Simulation summary

Compound; Space group; System; Functional; Result; expt.
RhGaAl; C2221; -; r²SCAN; formation energy -0.65 eV/atom; -
Co6Zn; R-3; -; r²SCAN; magnetic moment per atom 1.52 Bohr magnetons per atom; -
NaBaBi; Pnma, no. 62; -; r²SCAN+rVV10; formation energy -0.97 eV/atom; -
ScRh₃B; Pmmm, no. 47; -; PBEsol; "mass density 8.93 g/cm3; DOS at the Fermi level 0.73 per eV per atom"; -
Ra₂LuBiO₆; Fm3̄m, no. 225; -; HSE06; theoretical band-gap energy 3.18 eV; -
NaScTiF₆; P3̄1c, no. 163; -; r²SCAN; formation energy -3.58 eV/atom; -
ordered Cs₀.₅K₀.₅PbF₃; P4/mmm, no. 123; -; PBE; formation energy -2.47 eV/atom; -
KPt₂S₃; R3̄m, no. 166; -; PBE; average volume per atom 24.1 Å³ per atom; volume = 22.63 Å³/atom (diffraction)
ordered Cs₀.₂₅Rb₀.₅Na₀.₂₅Br; Pmm2, no. 25; -; r²SCAN+rVV10; theoretical band-gap energy 4.67 eV; -
Li5BO4; Cmcm; -; HSE06; theoretical band-gap energy 7.50 eV; -
Pb₂FeNbO₆; Amm2, no. 38; -; r²SCAN+U; "mass density 8.32 g/cm3; E_hull (compound itself excluded from the hull) 15 meV atom⁻¹"; PbNb0.5Fe0.5O3 (alloy, rhombohedral perovskite, R3m): density = 8.47 g/cm³ (ceramic, 298 K, X-ray density, X-ray diffraction)
NiFe(PO4)F; C2/c; -; PBE+U; "energy of the lowest non-altermagnetic order relative to the lowest altermagnetic order 7.0 meV per magnetic atom; average altermagnetic spin splitting 0.046 eV; maximum altermagnetic splitting ΔE_max 0.16 eV"; -
ScOs; Pm-3m; (100) surface; r²SCAN; E_surf 2.23 J/m2; -
Ra₂AcBiO₆; R3̄, no. 148; -; r²SCANh; "theoretical minimum direct energy gap 3.83 eV; mass density 9.02 g/cm3; E_hull (compound itself excluded from the hull) -77 meV atom⁻¹"; -
RaBa₂Cl₆; P3̄m1, no. 164; -; r²SCAN0; formation energy -3.00 eV/atom; -
TiNbCo₄Al₂; R3̄m, no. 166; -; r²SCAN; "mass density 7.06 g/cm3; E_hull (compound itself excluded from the hull) 12 meV atom⁻¹; energy of cohesion 5.17 eV/atom; DOS at the Fermi level 0.40 per eV per atom"; -
cubic caesium lead fluoride; -; -; r²SCAN+rVV10; formation energy -2.73 eV/atom; -
CrBe₂C₂; P6₃/mmc, no. 194; -; r²SCAN; average volume per atom 7.4 Å³ per atom; -
CsRh₃PbSe₂; R3̄m, no. 166; -; r²SCAN; average volume per atom 27.7 Å³ per atom; -
CoMoF₆; R3̄, no. 148; -; r²SCAN+U; "largest atomic magnetic moment 2.65 μB; spontaneous magnetization 0.11 T; energy by which FM order is favored over the best competing order -22 meV per magnetic atom"; -
Ni₂MnO₄; Imma, no. 74; -; r²SCAN+U; theoretical band-gap energy 0.52 eV; -
MnNiCuSb; F4̄3m, no. 216; -; r²SCAN; average volume per atom 14.4 Å³ per atom; -
dipotassium hexafluorostannate; P3̄m1, no. 164; -; HSE06; theoretical band-gap energy 7.86 eV; -
Y₂Ni₂Sn; P4/mbm, no. 127; no spin; r²SCAN; average volume per atom 19.8 Å³ per atom; -